DFT results

With GGA-PBE, we obtain for B2 CoAl (space group Pm-3m) (-2% biaxial strain in the (001) plane) (remark: without LO-TO splitting) a highest zone-center phonon of 341 cm-1. With Stillinger-Weber (force field), we obtain for monoclinic Hg$_{3}$S$_{8}$Zn$_{5}$ (space group Pm) (remark: without LO-TO splitting) a highest zone-center phonon of 460 cm-1. Calculations on Zn2SeTe (space group P3m1) with Stillinger-Weber (force field) (remark: without LO-TO splitting) yield a highest zone-center phonon of 314 cm-1. Calculations on a sheet of MoTe$_{4}$W with MACE-MPA-0 (machine-learned potential) (remark: without LO-TO splitting) yield a highest zone-center phonon of 252 cm-1. Calculations on trigonal AlAs$_{6}$Ga$_{2}$In$_{3}$ (space group P3m1) with GFN1-xTB (tight binding) (remark: without LO-TO splitting) yield a highest zone-center phonon of 328 cm-1. Calculations on orthorhombic Mo$_{2}$W (space group Fmmm) ((001) in-plane biaxial strain of +0.75%) with SevenNet-l3i5 (machine-learned potential) (remark: without LO-TO splitting) yield a highest zone-center phonon of 217 cm-1. Calculations on rhombohedral Ru$_{3}$Sn$_{2}$ (space group R-3m) with PET-OMat-S (machine-learned potential) (remark: without LO-TO splitting) yield a highest zone-center phonon of 246 cm-1. With rigid-ion Morse (force field), we obtain for monoclinic GeLi$_{2}$MgO$_{4}$ (space group C2/m) (remark: without LO-TO splitting) a highest zone-center phonon of 814 cm-1. With PET-OMat-S (machine-learned potential), we obtain for hexagonal C$_{2}$GaTa (space group P6$_{3}$mc) (remark: without LO-TO splitting) a highest zone-center phonon of 784 cm-1. Calculations on half-Heusler YNiBi (space group F-43m) (-3% biaxial strain in the (001) plane) with GGA-PBEsol (remark: without LO-TO splitting) yield a highest zone-center phonon of 206 cm-1. With MACE-MPA-0 (machine-learned potential), we obtain for BaCaZr2O6 (space group Pmm2) (remark: without LO-TO splitting) a highest zone-center phonon of 731 cm-1. With PET-OMat-S (machine-learned potential), we obtain for orthorhombic Ag$_{4}$Cu$_{3}$In$_{3}$ (space group Amm2) (remark: without LO-TO splitting) a highest zone-center phonon of 174 cm-1. With EAM (force field), we obtain for TiWAl6 (space group P4/mmm) (remark: doubtful: it relaxed to a cell whose proportions differ from the given one's by over 8%; without LO-TO splitting) a highest zone-center phonon of 286 cm-1. With PET-OMAD-S (machine-learned potential), we obtain for Hg2Zn2Sb2BrCl (space group P3m1) (remark: without LO-TO splitting) a highest zone-center phonon of 217 cm-1. With SevenNet-0+D3(BJ) (machine-learned potential), we obtain for Cu2ScGaO4 (space group P-3m1) (remark: without LO-TO splitting) a highest zone-center phonon of 724 cm-1. When unstrained F6K2Si (cubic, Fm-3m) is measured, the highest zone-centre phonon is 722 cm⁻¹ (powder, infrared and INS). With DFT-LDA, we obtain for cubic F$_{6}$K$_{2}$Si (space group Fm-3m) ((111) in-plane biaxial strain of -1%) (remark: without LO-TO splitting) a highest zone-center phonon of 750 cm-1.